DFT results

Task: estimate the MACE-MPA-0 (machine-learned potential) result for Hf1 O6 Pb2 Ti1 [P4/mmm].
Answer: heat of formation -2.56 eV atom⁻¹

Task: estimate the GGA-PBE result for Al1 In2 N4 Y1 [I-4m2].
Answer: mean atomic volume 12.5 Å³/atom

Q: What does GGA-PBEsol give for Pd2Si [Fm-3m] (+1.5% biaxial strain in the (001) plane) (remark: without LO-TO splitting)?
A: The top zone-centre optical mode is 323 1/cm.

Task: estimate the r²SCAN result for Al2 Ga3 In1 Sb6 [P3m1].
Answer: calculated electronic band gap 0.22 eV

Task: estimate the GGA-PBEsol result for MgMn2Se4 [Fd-3m].
Answer: max. atomic spin moment m_s 2.299 Bohr magnetons

Task: estimate the GGA-PBEsol result for Al1 Cu2 In1 O4 [C2/m] (-1% biaxial strain parallel to (001)) (remark: without LO-TO splitting).
Answer: top zone-centre optical mode 722 1/cm

Q: What does GFN1-xTB (tight binding) give for Al1 As6 Ga5 [R3]?
A: The G_H is 29.21 GPa, the modulus of elasticity (Hill average) is 74.44 GPa, the C11 is 98.60 GPa, the C12 is 38.47 GPa, the C13 is 25.68 GPa and the C33 is 117.7 GPa.

Q: What does vdW-DF-C09 give for α-magnesium dihydride [P4_2/mnm] (under 8 GPa pressure)?
A: The harmonic average of the effective mass of holes over crystal directions is 0.910 m₀.

Q: What does GGA-PBEsol give for L12 trinickel silicide?
A: The bulk elastic modulus is 239 GPa.

Q: What does GW (G₀W₀@PBE) give for Al1 As1 In1 P1 [Pmm2]?
A: The calculated E_g^dir is 1.737 eV.

Q: What does EAM (force field) give for CuZr [Cm] (-0.5% biaxial strain in the (001) plane) (remark: doubtful: it relaxed to a cell whose proportions differ from the given one's by over 8%)?
A: The mean atomic volume is 18.1 Å³/atom.

Task: estimate the r²SCAN result for WMoN2 [P3m1] (+2% biaxial strain in the (10-10) plane, other dimensions held).
Answer: average DOS within approximately ±0.2 eV of the Fermi level 0.698 states/eV per atom

Task: estimate the MACE-MPA-0 (machine-learned potential) result for rock-salt thulium mononitride (sheared by +2.4% between the [001] and [110] axes).
Answer: strain energy 3.336 meV/atom and shear component of the stress tensor 3.224 GPa

Q: What does GGA-PBEsol give for NiAs-type manganese monoselenide (+1% axial strain along [1-100] at fixed cross-section)?
A: The magnetic moment is 0.00 Bohr magnetons per atom.

Q: What does B3LYP give for BiSbSe2Te [R3m] (+1.2% biaxial strain in the (0001) plane)?
A: The calculated electronic band gap is 0.97 eV.
In the lab, unstrained BiSbSe2Te (alloy, R-3m) shows a band gap of 0.26 eV (5 K, onset of infrared transmittance).

Q: What does GW (G₀W₀@PBE) give for rubidium tin tribromide [Pm-3m] (-1% biaxial strain parallel to (111))?
A: The calculated electronic band gap is 1.19 eV.

Q: What does r²SCAN give for C2 Ti1 V1 [P-6m2]?
A: The mean atomic volume is 9.5 Å³/atom.

Q: What does PET-OMAD-S (machine-learned potential) give for Co1 Ge2 Ni1 [Pmn2_1] (-1% biaxial strain parallel to (001))?
A: The strain energy is 1.589 meV/atom and the mean in-plane stress σ_∥ (positive = tensile) is -2.127 GPa.

Q: What does optB88-vdW give for Ni6 Ta1 W1 [P-6m2]?
A: The average DOS within approximately ±0.2 eV of the Fermi level is 0.588 states/eV per atom.

Task: estimate the LDA result for a two-dimensional structure of manganese monotelluride (remark: doubtful).
Answer: average DOS within approximately ±0.2 eV of the Fermi level 0.746 states/eV per atom

Task: estimate the EAM (force field) result for Co1 Ni1 Pt1 [I4mm].
Answer: mean atomic volume 12.0 Å³/atom

Q: What does r2SCAN+rVV10 give for As1 Sb3 [R-3m]?
A: The calculated electronic band gap is 0.00 eV.

Q: What does GGA-PBE give for Ca1 O2 Te1 Ti1 [P4/mmm] (remark: doubtful)?
A: The average ε_∞ is 12.03 and the direction-averaged n(0) is 3.468.

Q: What does r²SCAN give for a two-dimensional structure of Sb2 Se1 Te2 (both in-plane lattice constants changed by -3%) (remark: doubtful)?
A: The EA is 4.21 eV.